Simulation summary

Within r²SCAN, CsCl-type ScZn is found to have a mean atomic volume of 19 Å^3/atom. In the lab, it shows a volume of 18.80 Å³/atom (diffraction).
Within AM05, Pd3Ag3Sn2 [P-6m2, hexagonal] is found to have a mean atomic volume of 17 Å^3/atom.
Hf4Nb4MgIn [Cmmm] was studied in GGA-PBEsol, where its mean atomic volume equals 20 Å^3/atom.
RbKAuAs [Amm2, orthorhombic] was studied in r²SCAN, where its mean atomic volume equals 31 Å^3/atom.
CsKMg2As2 [P4mm, tetragonal] was studied in GGA-PBEsol, where its mean atomic volume equals 29 Å^3/atom.
Within PET-OMAD-S (machine-learned potential), AlBP2 [R3m, rhombohedral] (under an applied pressure of 4.5 GPa) is found to have a mean atomic volume of 15 Å^3/atom.
Within HSE03+SOC, Hf4N3O [Cmmm, orthorhombic] is found to have a mean atomic volume of 12 Å^3/atom.
Within HSE, Cd3HgTe4 [Pmm2] is found to have a mean atomic volume of 35 Å^3/atom.
Within r²SCAN, IrRuCu2Al4 [Cmm2, orthorhombic] is found to have a mean atomic volume of 13 Å^3/atom.
Within HSE, CdSiF6 [R-3, rhombohedral] is found to have a mean atomic volume of 13 Å^3/atom.
BaPdAgCd [R3m, rhombohedral] was studied in r²SCAN, where its mean atomic volume equals 27 Å^3/atom.
CuGaO2 (copper gallium oxide) [Pna21, orthorhombic] was studied in GGA-PBEsol, where its mean atomic volume equals 12 Å^3/atom. In experiments on CuGaO2 (Pna21), the volume is 11.90 Å³/atom (293 K, diffraction).
GaAl4N2As3 [I-4m2, tetragonal] was studied in r²SCAN, where its mean atomic volume equals 17 Å^3/atom.
NaAlSnTe3Se [P1, triclinic] was studied in AM05, where its mean atomic volume equals 36 Å^3/atom.
InGa3PSb3 [P3m1] was studied in r²SCAN, where its mean atomic volume equals 28 Å^3/atom.
Within PET-OMat-S (machine-learned potential), Mg3CdTe4 [P-43m, cubic] (under an applied pressure of 2 GPa) is found to have a mean atomic volume of 33 Å^3/atom.
CsAuTe2Se [C2/c, monoclinic] was studied in r2SCAN+D4+SOC, where its mean atomic volume equals 37 Å^3/atom.
Within GGA-PBEsol, Hf2Cu2Si2AsP [P4mm, tetragonal] is found to have a mean atomic volume of 15 Å^3/atom.
GaBP2 [P-4m2] (+2.4% biaxial strain in the (110) plane) was studied in PET-OMat-S (machine-learned potential), where its mean atomic volume equals 16 Å^3/atom.
AgNb2B6 [P6/mmm, hexagonal] was studied in PET-OMAD-S (machine-learned potential), where its mean atomic volume equals 9 Å^3/atom.
Within PET-OMAD-S (machine-learned potential), AgSn2 [Fm-3m] is found to have a mean atomic volume of 25 Å^3/atom.
L10 NiFe [P4/mmm, tetragonal] (+1.5% equibiaxial strain in (110)) was studied in HSE (remark: doubtful: it relaxed to a cell whose proportions differ from the given one's by over 8%), where its mean atomic volume equals 12 Å^3/atom. Experiment gives unstrained NiFe (P4/mmm) a volume of 11.49 Å³/atom (diffraction).
Within SevenNet-0 (machine-learned potential), Mg5HgO6 [P-6m2, hexagonal] is found to have a mean atomic volume of 13 Å^3/atom.
Cr2Mn [Cmcm, orthorhombic] (-1.6% equibiaxial strain in (010)) was studied in HSE, where its mean atomic volume equals 11 Å^3/atom.